Q: What does r²SCAN give for BaGa4 (I4/mmm)?
A: The ⟨ε_2^inter⟩ (800–2500 nm) is 29.

Q: What does r²SCAN give for SrNbO3 (Pnma)?
A: The Nb quadrupolar coupling magnitude is 4.34 MHz and the highest zero-field quadrupole resonance frequency of the Nb nuclei is 0.717 MHz.

Q: What does r²SCAN give for Ba3 Ir1 La1 O6 (R-3c)?
A: The energy offset between the first and second valence bands is 0.00 eV.

Q: What does r²SCAN give for La2 Pt3 Ru1 Si4 (P-4m2)?
A: The heat of formation is -1.15 eV atom⁻¹.

Q: What does r²SCAN give for Ba2GdAmO6 (Fm-3m)?
A: The Gd quadrupolar coupling magnitude is 0.427 MHz, the highest zero-field quadrupole resonance frequency of the Gd nuclei is 0.213 MHz, the V_zz at the O nucleus is 1.60 ×10²¹ V/m², the η_Q(O) is 0.00, the O quadrupolar coupling magnitude is 0.990 MHz and the highest zero-field quadrupole resonance frequency of the O nuclei is 0.297 MHz.

Task: estimate the r²SCAN result for Co2 Eu1 Si2 (I4/mmm).
Answer: real relative permittivity (n² − k²) at 633 nm 0.24 and ε″(633 nm) 14

Task: estimate the r²SCAN result for Ca3Rh2In3 (P-62m).
Answer: mean atomic volume 24.3 Å3/atom

Task: estimate the r2SCAN+SOC result for NbON (niobium(V) oxynitride) (C2/m).
Answer: valence-band spin splitting 0.00 meV, linear-in-k valence-band spin-splitting parameter 0.00 eV Å, conduction-band spin splitting Δ_c 0.00 meV and conduction-band spin-splitting coefficient α 0.00 eV Å

Q: What does r2SCAN+rVV10 give for Ag4 Ba2 Sb3 Sn1 (P-4m2)?
A: The per-atom electron population of the occupied Sn(5p) states is 3.0, the centroid of the occupied Sn 5p PDOS (E_F = 0) is -2.66 eV, the per-atom electron population of the occupied Sb(5s) states is 1.7, the centroid of the occupied Sb 5s PDOS (E_F = 0) is -9.31 eV, the per-atom electron population of the occupied Sb(5p) states is 4.2 and the centroid of the occupied Sb 5p PDOS (E_F = 0) is -2.52 eV.

Q: What does r²SCAN give for Ba1 Co2 P2 (I4/mmm)?
A: The ε_2^inter(0.5 eV) is 21, the ε_2^inter(0.75 eV) is 20, the ε_2^inter(1 eV) is 13, the ε_2^inter(1.25 eV) is 15, the ε_2^inter(1.5 eV) is 13 and the ε_2^inter(2 eV) is 10.

Q: What does r²SCAN give for Ag1 In3 La6 (P21/m)?
A: The computed electronic band gap is 0.00 eV.

Q: What does r²SCAN give for C1 Fe1 Ti1 (P-62m)?
A: The max. atomic-sphere spin moment m_s is 1.31 μ_B.

Task: estimate the r²SCAN result for Ac3Tc2O10 (C2/m).
Answer: energy above the convex hull 0.0 meV per atom, atomisation energy per atom 6.19 eV atom⁻¹, volumetric mass density 8.13 g/cm³ and SOC-corrected formation energy -2.749 eV atom⁻¹

Q: What does r²SCAN give for N1 S4 Sc5 (I4/mmm)?
A: The bulk resistivity times mean free path along the axis where the product is largest is 33.9 ×10⁻¹⁶ Ω m².

Task: estimate the r2SCAN+rVV10 result for Ba2Sr2As2O (I4/mmm).
Answer: K/μ 1.56, longitudinal elastic wave velocity (v_l) 4.27 km/s, v_t 2.51 km/s, Debye sound velocity v_D 2.78 km/s, Debye temperature T_D 268 K and minimum lattice thermal conductivity κ_min 0.54 W m⁻¹ K⁻¹

Q: What does r2SCAN+rVV10 give for C13H23BN2 (P21)?
A: The electron effective mass along [010] is 4.0 m_0, the electron effective mass along a direction 16° from the reciprocal axis c* is 12 m_0 and the electron effective mass at 16° from the a axis is 27 m_0.

Task: estimate the r2SCAN+U+rVV10 result for MnOCl (manganese(III) oxychloride) (P21/m).
Answer: V_zz at the Mn nucleus 1.27 ×10²¹ V/m², η_Q(Mn) 0.38, Mn quadrupolar coupling magnitude 10.1 MHz, highest zero-field quadrupole resonance frequency of the Mn nuclei 2.96 MHz, V_zz at the O nucleus -5.05 ×10²¹ V/m² and η_Q(O) 0.64

Task: estimate the r²SCAN result for Cl4 Gd2 Se1 (C2/c).
Answer: mean Gd spin magnetic moment including the spin polarization it induces 7 μ_B

Q: What does r²SCAN give for Mo5 Nb7 (Cmmm)?
A: The per-atom electron population of the occupied Nb(4d) states is 4.2, the centroid of the occupied Nb 4d PDOS (E_F = 0) is -1.89 eV, the per-atom electron population of the occupied Mo(4d) states is 5.2 and the centroid of the occupied Mo 4d PDOS (E_F = 0) is -2.15 eV.

Task: estimate the HSE result for Br4 Cl2 Rb2 V1 (I4/mmm).
Answer: computed electronic band gap 1.75 eV

Q: What does r2SCAN+SOC give for O9 Pb1 U1 V2 (P21/c)?
A: The valence-band spin splitting is 0.00 meV, the linear-in-k valence-band spin-splitting parameter is 0.00 eV Å, the conduction-band spin splitting Δ_c is 0.00 meV and the conduction-band spin-splitting coefficient α is 0.00 eV Å.

Q: What does r²SCAN give for Ag1 As1 Ir1 O6 (P-31c)?
A: The density of states at the Fermi level is 0.33 per eV per atom.

Q: What does r²SCAN give for Be2 Cu1 Na2 O4 (C2/m)?
A: The E(VB) − E(VB−1) in the spin channel of the valence-band maximum is 0.09 eV.

Q: What does r²SCAN give for Al3 Cu1 Ru2 (Cmmm)?
A: The mean Ru Bader volume is 23.4 Å^3, the mean Cu Bader volume is 15.4 Å^3 and the mean Al Bader volume is 5.5 Å^3.

Task: estimate the r²SCAN result for As2 O12 S1 Zr2 (Cc).
Answer: volumetric mass density 3.28 g/cm³

Q: What does r²SCAN give for Ti2Pt3Zn (C2/m)?
A: The computed electronic band gap is 0.00 eV.

Task: estimate the r²SCAN result for Cu2 K1 Na1 Se2 (P-3m1).
Answer: electron effective mass 0.13 m_0

Q: What does r²SCAN give for Ag1 Mg6 Sc1 (P4/mmm)?
A: The closest Mg–Ag contact distance is 2.94 Å, the Mg–Mg nearest-neighbor distance is 2.94 Å and the closest Sc–Mg contact distance is 3.14 Å.

Task: estimate the r²SCAN result for Cu9 Mg3 Y2 (C222).
Answer: unscreened plasma frequency 4.63 eV, √⟨v_F²⟩ 5.29 ×10⁵ m/s, resistivity–mean free path product (ρλ) 13.4 ×10⁻¹⁶ Ω m², smallest intraband plasma frequency 4.30 eV, largest principal plasma frequency 4.81 eV and best-axis ρλ 12.6 ×10⁻¹⁶ Ω m²

Q: What does r²SCAN give for MoRh2Ir (Ama2)?
A: The bulk resistivity times mean free path along the axis where the product is largest is 10.2 ×10⁻¹⁶ Ω m².

Q: What does r2SCAN shifted to the HSE06 gap give for Li2SO4·H2O (P21)?
A: The static index of refraction (electronic only) is 1.50, the electronic contribution to the dielectric constant is 2.25, the 589 nm refractive index is 1.51, the zero-frequency electronic birefringence Δn(0) is 0.018, the Δn(589 nm) is 0.019 and the Abbe number (ν_d) is 88.
As measured, it has a refractive index of 1.487 (powder, at 589 nm, greatest principal value, grain immersion in white light) and a size of the birefringence of 0.024 (single crystal, at 1064 nm).

Q: What does r²SCAN give for Ir1 Ni6 Zn5 (Immm)?
A: The reflectance (λ = 450 nm) is 53 %, the reflectance (λ = 550 nm) is 64 %, the reflectance (λ = 633 nm) is 68 % and the reflectance (λ = 650 nm) is 68 %.